{"compound": "monoclinic BiIn2LaSe4", "space_group": "P2/m, #10", "system": "-1.2% (010) biaxial strain", "method": "HSE06", "remark": "doubtful: the gap is so narrow that the bands may be crossed or inverted", "calculated bandgap energy [eV]": 0.14}
{"compound": "Mg2AsBiO6", "space_group": "R3", "system": "on the lattice of Mg2ScBiO6", "method": "r2SCAN", "calculated bandgap energy [eV]": 2.91}
{"compound": "18R-SnSe2", "space_group": "R-3m, #166", "system": "pressurized to 2 GPa", "method": "HSE06+D3(BJ)", "calculated bandgap energy [eV]": 1.06, "experiment": "SnSe2 (P-3m1) at ambient pressure: optical gap 1.21 eV (300 K, piezoreflectance)"}
{"compound": "tetragonal ZnPd3Sr2Ge4", "space_group": "P-4m2, #115", "method": "HSE12", "calculated bandgap energy [eV]": 0.00}
{"compound": "tetragonal Ga4Zn2ZrHf", "space_group": "I4/mmm, #139", "system": "under biaxial strain of +1% in the (110) plane, other dimensions fixed", "method": "rMS-RPBEl", "calculated bandgap energy [eV]": 0.00}
{"compound": "monoclinic PtW4S10", "space_group": "C2/m, #12", "method": "mTASK", "calculated bandgap energy [eV]": 0.00}
{"compound": "K2NaLaF6", "space_group": "I4/m", "system": "+1.5% biaxial strain in the (001) plane, other dimensions held", "method": "M05", "calculated bandgap energy [eV]": 8.99}
{"compound": "monoclinic Mo3TaSe6Te2", "space_group": "Cm, #8", "method": "rev-vdW-DF2", "calculated bandgap energy [eV]": 0.00}
{"compound": "monoclinic PdPtCoY4", "space_group": "P2/m, #10", "method": "GAM", "calculated bandgap energy [eV]": 0.00}
{"compound": "triclinic C14H12CoN2O10", "space_group": "P-1, #2", "system": "pressurized to 8 GPa", "method": "rVV10", "calculated bandgap energy [eV]": 0.00}
{"compound": "tetragonal AuNiAg2", "space_group": "P4/mmm, #123", "system": "pressurized to 1.5 GPa", "method": "MVS", "calculated bandgap energy [eV]": 0.00}
{"compound": "chalcopyrite CdGeAs2", "method": "HSE06", "calculated bandgap energy [eV]": 0.48, "experiment": "band gap 0.53 eV (chalcopyrite, 298 K)"}
{"compound": "Ba4YBiO8", "space_group": "Cmmm", "system": "on the lattice of Ba4YSbO8", "method": "HSE06", "calculated bandgap energy [eV]": 3.67}
{"compound": "orthorhombic C8H4Cr2O8P2", "space_group": "Cmce, #64", "method": "r2SCAN0", "calculated bandgap energy [eV]": 4.09}
{"compound": "Ga3In4As4Sb3", "space_group": "R3m", "method": "SOGGA11", "calculated bandgap energy [eV]": 0.00}
{"compound": "triclinic C4Br4S3", "space_group": "P-1, #2", "system": "+1.5% (010) biaxial strain", "method": "HSE06+D3", "calculated bandgap energy [eV]": 2.73}